First-principles data

Q: What does GW (G0W0 from PBE) give for Li3N (space group P6/mmm) (+3% biaxial strain in the (10-10) plane, other dimensions held)?
A: The computed min. direct gap is 1.759 eV.

Task: estimate the PBE result for a freestanding sheet of ScSbSeTe2 (uniaxial Δa/a_0 = +0.5%, with a the shortest lattice vector).
Answer: computed min. direct gap 0.870 eV

Task: estimate the HSE06@PBE result for PbSnF2Br2 (space group P4mm) (on the lattice of PbSnF2Cl2).
Answer: computed min. direct gap 3.002 eV

Q: What does HSE06+D3(BJ)-ATM give for Sc3In2N5 (space group I4/mmm)?
A: The computed min. direct gap is 1.447 eV.

Q: What does HSE06 give for cubic ordered Ga0.25In0.75N (space group P-43m, cubic)?
A: The computed min. direct gap is 0.805 eV.

Task: estimate the GW (G0W0 from PBE) result for ScAl3N4 (space group P-43m).
Answer: computed min. direct gap 4.749 eV

Q: What does PBE give for tetragonal TaLuO4 (space group I-4m2, tetragonal) (keeping the ScTaO4 lattice)?
A: The computed min. direct gap is 2.648 eV.

Task: estimate the PBE result for rhombohedral ZnPbS2 (space group R3m, rhombohedral).
Answer: computed min. direct gap 1.654 eV

Q: What does LDA give for hexagonal AlGaSc2O6 (space group P-6m2, hexagonal)?
A: The computed min. direct gap is 3.524 eV.

Task: estimate the PBE0@PBE result for orthorhombic SnZrPb2O6 (space group Amm2, orthorhombic) (ε_biax = -2% in the (100) plane).
Answer: computed min. direct gap 4.642 eV

Task: estimate the HSE06@PBE result for tetragonal Ta2PbLi2O7 (space group I4/mmm, tetragonal).
Answer: computed min. direct gap 4.707 eV

Q: What does PBEsol give for rhombohedral CoLiOSe (space group R3m, rhombohedral) (at p = 4.5 GPa)?
A: The computed min. direct gap is 0.559 eV.

Task: estimate the HSE06@PBE result for rhombohedral KSbS2 (space group R-3m, rhombohedral).
Answer: computed min. direct gap 2.014 eV
Experimentally, KSbS2 (C2/c) has a band gap of 1.67 eV (polycrystal, 300 K, database entry flagged as not calculated).

Task: estimate the HSE06 result for tetragonal VGaMg2P4 (space group I-4, tetragonal) (ε_biax = -1% in the (100) plane).
Answer: computed min. direct gap 1.318 eV

Q: What does r²SCAN+rVV10 give for h-BN (space group P63/mmc, hexagonal) (ε_biax = +0.75% in the (0001) plane)?
A: The computed min. direct gap is 4.086 eV.
In experiments on BN (hexagonal (h-BN), P63/mmc), the smallest direct gap is 6.4 eV (film, 300 K, photocurrent spectroscopy).

Task: estimate the B3LYP result for orthorhombic FeTeSe (space group Pmn21, orthorhombic) (-0.75% [010] uniaxial strain).
Answer: computed min. direct gap 1.979 eV

Task: estimate the HSE03 result for trigonal ordered Mg0.375Zn0.625O (space group P3m1, trigonal) (P3m1 configuration, 25% heteroatomic pairs).
Answer: computed min. direct gap 2.792 eV

Q: What does HSEsol give for a freestanding sheet of GeSb2S4?
A: The computed min. direct gap is 0.625 eV.

Task: estimate the HSE06@PBE result for rhombohedral ordered GaSe0.5S0.5 (space group R3m, rhombohedral).
Answer: computed min. direct gap 1.886 eV

Task: estimate the HSEsol result for orthorhombic Nb2O5 (space group Pmmn, orthorhombic).
Answer: computed min. direct gap 4.461 eV
In experiments on Nb2O5 (orthorhombic, Pbam), the band gap is 3.5 eV.

Task: estimate the PBE result for monoclinic Al2InYN4 (space group P2/m, monoclinic).
Answer: computed min. direct gap 1.551 eV

Q: What does optB88-vdW give for tetragonal ZrO2 (space group P42/nmc, tetragonal) (at p = 7.5 GPa)?
A: The computed min. direct gap is 4.167 eV.
Measurements on ZrO2 (tetragonal, P42/nmc) find a smallest direct gap of 5.87 eV (film, nanostructure, 5 nm layers in Al2O3 nanolaminate, Al2O3 absorption subtracted, optical transmission and reflection).

Task: estimate the HSE06 result for tetragonal AlCuTe2 (space group I-42d, tetragonal).
Answer: computed min. direct gap 1.789 eV
Experiment gives it a band gap of 2.06 eV (approximate).

Task: estimate the GLLB-SC result for HfO2 (space group P42/nmc).
Answer: computed min. direct gap 7.880 eV
Experimentally, HfO2 (monoclinic, P21/c) has a smallest direct gap of 5.61 eV (powder, 300 K, diffuse reflectance).